Calculated properties

- WTaN2 (P-3m1): PBE DOS near E$_{F}$ (about ±0.2 eV) 0.413 states/eV per atom, mean Fermi velocity ⟨v$_{F}$⟩ 5.897 10⁵ m/s
- Bi$_{2}$SbTe$_{3}$ (P$\bar{3}$m1, #164): r2SCAN mean atomic volume 32.5 Å³/atom
- tantalum molybdenum selenide (TaMoSe$_{4}$) (P2/m, #10): LDA formation energy per atom -0.63 eV per atom
- TiVSiN (R3m, #160), P = 1.5 GPa: PBEsol DOS near E$_{F}$ (about ±0.2 eV) 0.897 states/eV per atom, mean Fermi velocity ⟨v$_{F}$⟩ 3.192 10⁵ m/s
- zircon-type VGdO$_{4}$, (001) biaxial strain, ε = -1%: PBE maximum site-projected spin moment 6.777 Bohr magnetons, ΔE vs. the undeformed cell 2.171 meV atom⁻¹, mean biaxial stress (tension positive) -2.227 GPa
- gallium nitride (GaN) (P6$_{3}$/mmc, #194): LDA (VWN) electron effective mass 0.20 mₑ [observed: GaN (P63mc): electron mass = 0.22 m_e (300 K, experimental literature value)]
- platinum palladium nickel silicide (PtPdNi$_{2}$Si$_{4}$) (Pm, #6): PBE DOS near E$_{F}$ (about ±0.2 eV) 0.253 states/eV per atom
- cobalt iron silicide (Co$_{2}$FeSi) (Fm$\bar{3}$m, #225): PET-OMat-S (machine-learned potential) longitudinal wave velocity of the polycrystalline aggregate 6.016 km s⁻¹, transverse elastic wave velocity in the polycrystal 2.956 km s⁻¹, Debye temperature derived from elastic moduli 443.2 K
- NiLa$_{2}$SiTe$_{6}$ (P4/mmm, #123), P = 5 GPa: PBEsol calculated band-gap energy 0.00 eV
- L10 ZnNi (P4/mmm, #123), (001) biaxial strain, ε = +1%: PBE mean atomic volume 12.1 Å³/atom [observed: unstrained ZnNi (P4/mmm): volume = 12.19 Å³/atom (diffraction)]
- fluorite-type LuH$_{2}$, (110) biaxial strain, ε = +1.5%: r2SCAN lowest zone-center optical phonon frequency (negative if imaginary) 921.6 cm^-1
- Pt$_{3}$Ti$_{3}$Ge$_{2}$Si (P3m1, #156), (0001) biaxial strain, ε = -0.5%: LDA calculated lowest direct bandgap 1.290 eV
- aluminum indium nitride (AlIn$_{3}$N$_{4}$) (Pm$\bar{3}$m, #221): r2SCAN Voigt–Reuss–Hill shear modulus 120.3 GPa, Young's modulus E in the Hill approximation 300.9 GPa, elastic constant C$_{11}$ 309.8 GPa, elastic constant C$_{12}$ 147.2 GPa, elastic constant C$_{44}$ 156.4 GPa
- In$_{2}$SeS (P$\bar{3}$m1, #164), (0001) biaxial strain, ε = -3%: PBE+D3(BJ) lowest zone-center optical phonon frequency (negative if imaginary) 19.96 cm^-1
- Au2In3 (C2/m), at 0.5 GPa: optB86b-vdW DOS near E$_{F}$ (about ±0.2 eV) 0.363 states/eV per atom
- Nb$_{3}$Ti$_{2}$HfC$_{5}$N (Cm, #8), sheared by +4.5% between the [001] and [010] axes: PBEsol calculated band-gap energy 0.00 eV